Simulation summary

crystal, symmetry, system, experiment, method, remark, result
Nb6CN2, "P312, trigonal", -, -, PET-MAD-S 1.6 (machine-learned potential), without LO-TO splitting, ω_max(Γ) 578 1/cm
LaNi2P2, "I4/mmm, tetragonal", -2% [110] uniaxial strain, unstrained LaNi2P2 (I4/mmm): volume = 15.47 Å³/atom (diffraction), PBE, -, atomic volume 15 Å³ per atom
GeTe, "Cmcm, orthorhombic", -, "GeTe (amorphous): optical gap = 0.7 eV (298 K, Tauc gap)", HSE06@PBE, -, theoretical electronic band gap 0.6 eV
TlInS2-III, -, -, -, MACE-MPA-0 (machine-learned potential), -, formation energy per atom -0.5 eV atom⁻¹
Na6AsPSe8, "P-4, tetragonal", (001) plane strained biaxially by +0.75%, -, MACE-MPA-0 (machine-learned potential), doubtful, atomic volume 26 Å³ per atom
TaMo5, P2/m, -1.5% uniaxial strain along [010], -, PBE, -, density of states within about 0.2 eV of the Fermi energy 0.501 states/eV per atom
1T-TiTe2, "P-3m1, trigonal", -, volume = 26.76 Å³/atom (diffraction), vdW-DF-cx, -, atomic volume 27 Å³ per atom
Rb3BrI2, P4/mmm, -, -, LDA, -, directionally averaged hole effective mass (harmonic mean) 0.818 m_e
TaSiCSn, P3m1, -, -, PBE, doubtful: it includes the strain energy of another functional's geometry, formation energy per atom 0.6 eV atom⁻¹
ordered Ge0.25Si0.75, "R3m, rhombohedral", pressure: 4 GPa, -, GW (G0W0 from PBE), -, theoretical electronic band gap 1.0 eV
hexagonal WO3, P6/mmm, -1.6% uniaxial strain along [0001], -, PBEsol, -, mean lateral strain ε_lat 0.112 %
HfPtTe4, "P2/m, monoclinic", -, -, LDA, doubtful: it includes the strain energy of another functional's geometry, formation energy per atom -0.5 eV atom⁻¹
CeCu3GaAl, "P2/m, monoclinic", (010) plane strained biaxially by +1.2%, -, PET-OMat-S (machine-learned potential), -, strain energy 2.315 meV/atom; mean in-plane normal stress in the tension-positive convention 1.851 GPa
TiNb4CN4, "C2/m, monoclinic", +2% [100] uniaxial strain, -, r2SCAN, -, longest N–X distance (X = first-shell neighbor) 2.270 Å; mean lateral strain ε_lat -0.631 %
Zr2N2O, "Cc, monoclinic", constrained to the Ti2N2O lattice, -, PBEsol, -, theoretical electronic band gap 2.0 eV
BC2N, P2221, -2.4% biaxial strain in the (010) plane, -, PBE0, -, theoretical lowest direct bandgap 4.124 eV
IrRhCu6, P-6m2, -, -, WC, -, density of states within about 0.2 eV of the Fermi energy 0.908 states/eV per atom
ordered Si0.25Ge0.75O2, "C2, monoclinic", -, -, PBE, -, minimum first-shell coordination distance d_min of Si 1.633 Å; longest Si–X distance (X = first-shell neighbor) 1.635 Å
HfSiO4, "P-3m1, trigonal", -, HfSiO4 (I41/amd): volume = 10.73 Å³/atom (diffraction), r2SCAN, -, atomic volume 22 Å³ per atom
ordered TiSi0.5Ge0.5, "Pmmm, orthorhombic", -3% axial strain along [001] at fixed cross-section, -, PBEsol, -, density of states within about 0.2 eV of the Fermi energy 0.570 states/eV per atom; strain energy 5.591 meV/atom; stress along the uniaxial loading direction (positive for tension) -3.991 GPa
ordered Sn0.5Si0.125Ge0.375, "P3m1, trigonal", -, -, PET-MAD-S 1.6 (machine-learned potential), -, atomic volume 29 Å³ per atom
La2YAlO6, "P3m1, trigonal", -, -, HSE06@PBE, -, theoretical electronic band gap 4.1 eV
CdSnO3, Pnma, -, -, mBJ, -, m_e* 0.28 m_e
rock-salt LiCl, -, "ε_biax = +2.4% in the (110) plane, all other strains zero", "unstrained LiCl (NaCl structure, Fm-3m): band gap = 9.3 eV", HSE06@PBE, -, theoretical electronic band gap 7.5 eV
K2Si2O5, "I4_1/a, tetragonal", (110) plane strained biaxially by +1%, -, PBE+D3, doubtful, directionally averaged hole effective mass (harmonic mean) 5.284 m_e
K3TiF7, "P4/mbm, tetragonal", -, -, PBEsol, -, Hill shear modulus 11.68 GPa; VRH Young's modulus 31.40 GPa; c11 37.68 GPa; c12 34.83 GPa; c13 23.74 GPa
ZnCdHfGeO6, R3, +1.5% biaxial strain in the (0001) plane, -, mBJ, -, theoretical lowest direct bandgap 4.165 eV
skippenite (Bi2Se2Te), R-3m, -, "formation enthalpy = -128 kJ/mol, or -0.265 eV/atom", r²SCAN+rVV10, -, formation energy per atom -0.3 eV atom⁻¹
fcc Ni, -, -, "C12 = 147 GPa (cubic, single crystal, 298 K), C44 = 124.2 GPa (single crystal, 300 K), ordered moment = 0.6 μB (for Ni, reduced to saturation at 0 K)", PBEsol, -, c12 183.2 GPa; c44 148.8 GPa; maximum spin magnetic moment on a single atom 0.653 μB
Nb2Ti3W3N8, "P3m1, trigonal", (0001) plane strained biaxially by +2%, -, LDA, -, density of states within about 0.4 eV of the Fermi energy 0.363 states/eV per atom
21R-SiC, -, "ε_biax = +1.6% in the (0001) plane, all other strains zero", -, PBE, -, mean distance to the closest neighbouring atom 1.906 Å; minimum first-shell coordination distance d_min of Si 1.904 Å; longest Si–X distance (X = first-shell neighbor) 1.921 Å
ordered Ge0.75Si0.25, "P-3m1, trigonal", -0.8% [0001] uniaxial strain, -, Tersoff (force field), without LO-TO splitting, ω_max(Γ) 433 1/cm